monoclinic Si4O7(OH)2 (P21)
functional: r²SCAN+rVV10
volume per atom: 12.5 Å^3/atom

Ba12Cr9Sb3O34 (R3)
functional: r²SCAN+U
volume per atom: 14.4 Å^3/atom

monoclinic Li2RuH8 (Cm)
functional: r²SCAN+rVV10
volume per atom: 8.0 Å^3/atom

Y5Sc2B13 (Pm)
functional: DFT-PBE
volume per atom: 12.2 Å^3/atom

PbCu2O2 (C2/c)
functional: DFT-PBE
volume per atom: 15.8 Å^3/atom
experiment: volume 15.08 Å³/atom (diffraction)

cubic MgInF3 (Pm-3m)
functional: r²SCAN+rVV10
volume per atom: 13.3 Å^3/atom

A15 Nb3Pt
functional: DFT-PBE
volume per atom: 17.5 Å^3/atom
experiment: volume 17.16 Å³/atom (diffraction)

monoclinic CuB3S4 (P21/m)
functional: DFT-PBE
volume per atom: 14.9 Å^3/atom

tetragonal CuBeS2 (I-42d)
functional: r²SCAN+rVV10
volume per atom: 15.7 Å^3/atom

trigonal As2Te (P-3m1)
functional: r²SCAN+D4
volume per atom: 25.1 Å^3/atom

tetragonal Cs3Ca3H2Cl7 (P4/mmm)
functional: r²SCAN+rVV10
volume per atom: 28.1 Å^3/atom

tetragonal SrFeH8 (P42/nmc), spin-restricted
functional: DFT-PBE
volume per atom: 8.3 Å^3/atom

tetragonal Sc2Au2In (P4/mbm)
functional: DFT-r2SCAN
volume per atom: 20.2 Å^3/atom

monoclinic Zr3I5Cl (C2/m)
functional: r²SCAN+rVV10
volume per atom: 30.6 Å^3/atom

PtTa2S6 (C2/m)
functional: rev-vdW-DF2
volume per atom: 19.4 Å^3/atom

monoclinic Rb2KLuBr6 (Pc)
functional: r²SCAN+rVV10
volume per atom: 36.1 Å^3/atom